PET-OMAD-S (machine-learned potential) predicts that Ba3SrMo4O16 (P1) (+1.5% biaxial strain in the (010) plane) has an elastic strain energy of 2.192 meV/atom and a mean in-plane stress σ∥ (positive = tensile) of 1.469 GPa.
Measurements on NiNaF3 (Pnma) find a volume of 11.42 Å³/atom (diffraction). MACE-MPA-0 (machine-learned potential) gives NiNaF₃ (Pm3̄m) an atomic volume of 12.8 Å³/atom.
PBE predicts that Nb₁₂Pt₂AgAl (P2/m) has an electronic density of states near the Fermi level (within about 0.4 eV) of 1.037 states/eV per atom.
As measured, YAlO3 (P63/mmc) has a volume of 12.34 Å³/atom (diffraction). MACE-MPA-0 (machine-learned potential) predicts that YAlO3 (Pnma) has an atomic volume of 10.5 Å³/atom.